Relaxed structures from a DFT study of interstitial Cu in GeSe2 (I-42d)

They can include metastable forms and reference structures, such as a clean host or a free molecule. Learned potentials proposed many of the starting structures, and made any amorphous part.

A periodic cell (CuGe16Se32, charge -1), relaxed in DD-RSH-CAM with forces of up to 0.12 eV/Å left:
49
Lattice="-11.5864 0 0 0 -11.5864 0 -5.7932 -5.7932 9.6418" pbc="T T T"
Ge -5.816 -11.536 0.001
Ge -11.412 -5.747 0.007
Ge -11.535 -11.551 0.052
Ge -6.187 -5.811 0.093
Se -4.624 -4.312 1.081
Se -1.362 -1.473 1.187
Se -7.258 -1.366 1.208
Se -10.115 -10.138 1.305
Se -4.459 -10.078 1.252
Se -1.241 -7.166 1.29
Se -10.037 -4.303 1.252
Se -7.531 -7.205 1.459
Ge -5.917 -8.608 2.418
Ge -11.541 -2.923 2.426
Ge -11.539 -8.721 2.547
Ge -5.839 -2.791 2.467
Se -4.071 -13.074 3.352
Se -7.203 -4.416 3.459
Se -10.09 -13.13 3.64
Se -13.092 -10.124 3.611
Se -4.354 -7.223 3.554
Se -12.976 -4.369 3.625
Se -7.229 -10.057 3.702
Se -10.189 -7.311 3.855
Ge -8.499 -2.944 4.733
Ge -2.962 -8.674 4.785
Ge -14.418 -2.899 4.763
Ge -8.716 -8.765 5.005
Se -6.856 -13.001 5.245
Se -4.403 -10.157 5.922
Se -13.039 -12.983 5.953
Se -13.115 -7.247 6.007
Se -4.31 -4.266 5.998
Se -7.266 -7.215 6.084
Se -9.965 -4.169 6.146
Se -9.936 -10.308 6.225
Ge -8.395 -12.116 7.049
Ge -14.542 -11.585 7.134
Ge -14.486 -5.736 7.198
Ge -8.646 -5.744 7.296
Se -13.003 -15.908 8.368
Se -15.916 -13.041 8.375
Se -13.277 -10.119 8.439
Se -15.903 -7.149 8.438
Se -7.204 -15.911 8.525
Se -7.195 -10.293 8.465
Se -10.128 -7.159 8.465
Se -10.616 -13.02 8.59
Cu -8.853 -11.734 9.573
